Calculated properties

Q: What does DFT (r2SCAN) give for Al3Cu3Ge8Se14 (C2)?
A: The net magnetization is 0.00 μB/atom.

Task: estimate the r2SCAN+rVV10 result for In2Ca3P4 (Pnnm).
Answer: electron band mass 0.41 m_e

Q: What does r2SCAN+rVV10 give for Sr2TeCl2 (P-3m1)?
A: The atomic volume is 31.6 Å3/atom.

Q: What does DFT (r2SCAN) give for TlSr (Pm-3m)?
A: The heat of formation is -0.52 eV/atom.

Task: estimate the DFT (r2SCAN) result for Pd6SiP (Amm2).
Answer: solar absorptivity of a planar surface 39 %, −ε1/ε2 at 532 nm 0.27, 532 nm reflectivity 54 %, daylight transmittance at a film thickness of 10 nm 28 % and polarization contrast in reflectance at 532 nm 7 points

Task: estimate the DFT (r2SCAN) result for alpha-RuP4 (P2_1/c).
Answer: heat of formation -0.51 eV/atom

Q: What does a learned potential, Reuss's bound at 300 K, on a structure that the potential relaxed and DFT didn't give for Zr2MnLi4Br12 (Cmmm)?
A: The KR (300 K, MLIP) is 19.5 GPa.

Task: estimate the DFT (r2SCAN) result for Hf2CS MAX phase.
Answer: net magnetization 0.00 μB/atom

Task: estimate the r2SCAN+rVV10 result for InKS2 (R-3m).
Answer: hole effective mass in the heaviest direction 5.62 m_e, vertical energy spacing from the valence band edge to the next band below 0.47 eV, minimum interband spacing to the next-higher band over near-edge electron states 1.95 eV and minimum VB1–VB2 splitting over states near the VBM 0.00 eV

Task: estimate the DFT (r2SCAN) result for Ca2AgTa3O10 (I-4m2).
Answer: ε∞ (r2SCAN) 4.21

Q: What does DFT (r2SCAN) give for GaRbO2 (Cmce)?
A: The ρ is 4.45 g/cm3 and the atomization energy per atom is 4.31 eV/atom.

Task: estimate the DFT (r2SCAN) result for BiTl2AuBa (I4mm).
Answer: net magnetization 0.00 μB/atom

Task: estimate the HSE06, of the electrons alone, at long wavelengths result for PbF2 (Fm-3m).
Answer: birefringence 0.000 and refractive index n 1.737
Measurements on PbF2 (Fm-3m) find a refractive index of 1.7649 (cubic, single crystal, at 600 nm).

Q: What does DFT (PBEsol) give for PtCaGe (P-6m2)?
A: The heat of formation is -0.86 eV/atom.

Q: What does DFT (PBEsol) give for Ir4Rh4Mg (I4/mmm)?
A: The heat of formation is -0.04 eV/atom.

Task: estimate the DFT (r2SCAN) result for 2H-TaTe2 (P63/mmc).
Answer: atomic volume 29.1 Å3/atom
In the lab, TaTe2 (C2/m) shows a volume of 26.32 Å³/atom (diffraction).